| Crystal | Symmetry | Case | Functional | Remark | Volume [A^3/atom] | measured |
|---|---|---|---|---|---|---|
| PtCu5 | C2/m | - | DFT (r2SCAN) | - | 12.2 | - |
| Ba3ZrTi2O9 | Pmm2, No. 25 | uniaxially strained by -2.4% along [010] | DFT-PBEsol | - | 13.3 | - |
| FeNiB | Ima2, No. 46 | - | DFT-PBEsol | - | 8.6 | - |
| Li2MgPb | P63/mmc, No. 194 | - | WC | - | 22.9 | Li2MgPb (Fm-3m): volume = 19.49 Å³/atom (diffraction) |
| ZrO2 (zirconia) | P42/nmc, No. 137 | - | SevenNet-0 (machine-learned potential) | - | 11.8 | volume = 11.16 Å³/atom (diffraction) |
| ordered GeS0.25Se0.75 | Pm, No. 6 | (001)-plane biaxial strain: -2% | rev-vdW-DF2 | - | 22.2 | - |
| Co3Ni2Si10 | C2/m, No. 12 | (001)-plane biaxial strain: -3% | PET-OMat-S (machine-learned potential) | - | 12.6 | - |
| SnSiO4 | Pmmm | - | DFT (r2SCAN) | - | 10.1 | - |
| NiCuAl6 | P-6m2, No. 187 | - | EAM (force field) | - | 16.7 | - |
| GeHg2SnO5 | P3m1 | at 3 GPa | r2SCAN+D3(BJ) | - | 13.7 | - |
| FeAu2Ni | P4/mmm | - | DFT-PBE | not the ground state | 14.9 | - |
| Mg3Al4 | C2/m, No. 12 | (001)-plane biaxial strain: +1% | DFT (LDA) | - | 18.3 | - |
| BN | F-43m | -3% uniaxial strain along [111] | PBE+D4 | - | 5.7 | unstrained BN (F-43m): volume = 5.91 Å³/atom (diffraction) |
| GaB2As3 | Imm2 | +1% biaxial strain in the (001) plane | DFT (r2SCAN) | - | 16.6 | - |
| ordered Mg0.5Zn0.5O | P-4m2, No. 115 | (001)-plane biaxial strain: -2% | SevenNet-l3i5 (machine-learned potential) | - | 12.2 | - |
| Ag2TaNbO6 | R3 | - | DFT-PBEsol | - | 12.0 | - |